Formula & Space group & System & Theory & Remark & Result & measured \\
\hline
Na3Cu3P2Se7S & P1 & - & PBEsol+D3 & - & electron effective mass m* 0.22 m_e & - \\
W3MoS5Te3 & P3m1 & - & HISS & - & calculated HOMO-LUMO gap 0.039 eV & - \\
CsAlH$_{2}$(100) slab & Cmcm, #63 & 11.9 Å thick film & HSE06 & - & extent of the slab's atomic coordinates along the surface normal 10.97 Å; minimum interatomic distance 1.656 Å & - \\
Ga$_{2}$Al$_{3}$N$_{5}$ & I$\bar{4}$m2, #119 & - & HLE17 & - & calculated maximum bandgap in the neighbourhood of the Fermi energy 3.465 eV; calculated HOMO-LUMO gap 3.465 eV & Al0.6Ga0.4N (alloy, wurtzite, P63mc): band gap 4.72 eV (film, 295 K, optical transmission) \\
Sr$_{2}$InSn & P2$_{1}$/m, #11 & La$_{\mathrm{Sr}}$ center (next to 4 In and 3 Sn), site fraction 1/16 & SOGGA & - & density of states within about 0.4 eV of the Fermi energy 0.577 states/eV per atom & - \\
AlGe$_{9}$Si$_{2}$ & P$\bar{1}$, #2 & distant dopant pair & r²SCAN & - & minimum Al–Al separation 4.591 Å & - \\
InAlSe2 & I4/mcm & Te substituting for Se, 1 in 16 & HSE06 & doubtful: it includes the strain energy of another functional's geometry & energy of substitution 0.77 eV & - \\
famatinite-type Cu$_{3}$SbSe$_{4}$ & - & Hf$_{\mathrm{Sb}}$ center, site fraction 1/4 & r2SCAN+SOC & - & density of states within about 0.4 eV of the Fermi energy 0.397 states/eV per atom & - \\